DFT results

GW (G0W0@HSE06) gives monoclinic SeO2 (selenium dioxide) (P21) a theoretical band gap of 5.26 eV.

DFT-HSE06 predicts that tetragonal K2NaZrOF5 (I4mm) has a theoretical band gap of 6.73 eV.

PBEsol+D3(BJ) predicts that ZnGa2SiO6 (P-6m2) (at 8 GPa) has a theoretical band gap of 0.00 eV.

DFT-HSE06 predicts that orthorhombic CoNiFe6 (Cmmm) ([010]–[100] shear strain: +4.5%) has a theoretical band gap of 0.00 eV.

DFT-r2SCAN gives monoclinic Ag3Pd5 (C2/m) (C2/m configuration, 54% heteroatomic pairs) a theoretical band gap of 0.00 eV.

rSCAN predicts that rhombohedral SnSb2Te4 (R-3m) (P = 1.5 GPa) has a theoretical band gap of 0.19 eV.

LC-ωPBE gives BaCa3Ge4O12 (Pm) (-3.6% biaxial strain in the (100) plane) a theoretical band gap of 9.17 eV.

DFT-HSE06 gives Pd3ZnO6 (Cmmm) (-1.5% uniaxial strain along [010], other dimensions held) a theoretical band gap of 1.19 eV.

MS2 predicts that tetragonal Ti3Ru2Fe (P4/mmm) has a theoretical band gap of 0.00 eV.

GW (G0W0@r²SCAN) gives Sc2S2Te (Immm) (-1.5% biaxial strain in the (001) plane) a theoretical band gap of 1.98 eV.

DFT-PBEsol gives orthorhombic BaCoO2 (Cmme) ((010) in-plane biaxial strain of +0.75%) a theoretical band gap of 0.00 eV.

DFT (LDA) predicts that trigonal LaIrSbO6 (P312) has a theoretical band gap of 0.00 eV.

DFT-HSE06 predicts that orthorhombic Y2SiO5 (YSO) (Pnma) has a theoretical band gap of 6.19 eV. As measured, Y2SiO5 (C2/c) has an optical gap of 6.69 eV (8 K).

DFT-PBEsol predicts that monoclinic Ba4AlInSn2As2 (Pm) has a theoretical band gap of 0.00 eV.

optB86b-vdW predicts that Hf3RuRh2 (P4/mmm) has a theoretical band gap of 0.00 eV.

DFT-HSE06 gives monoclinic Ga6AlInAs7Sb (Cm) (uniaxial [001] strain of -0.5%) a theoretical band gap of 1.08 eV.

DFT-HSE06 predicts that orthorhombic BaNiGe2 (Cmcm) (at the lattice parameters of CaNiGe2) has a theoretical band gap of 0.00 eV.

DFT-HSE06 gives Cu2HgAl2S5 (Cc) a theoretical band gap of 1.36 eV.

TASK gives monoclinic ferrocene (C10H10Fe) (P = 2 GPa) a theoretical band gap of 3.28 eV.

DFT-r2SCAN predicts that hexagonal Nb3Ni2 (P63/mmc) has a theoretical band gap of 0.00 eV.

DFT-HSE06 predicts that cubic LiLuNiPb (F-43m) ((001) in-plane biaxial strain of +1.5%) has a theoretical band gap of 0.32 eV.

WC gives rhombohedral CuGaSi2O6 (R3) (P = 20 GPa) a theoretical band gap of 0.91 eV.

HSE06+D3(BJ) gives 1T-silicon ditelluride (uniaxial [11-20] strain of -3%) a theoretical band gap of 0.00 eV.

HSE06+D3(BJ) gives trigonal TiNb3S4Se4 (P3m1) (P = 4.5 GPa) a theoretical band gap of 0.00 eV.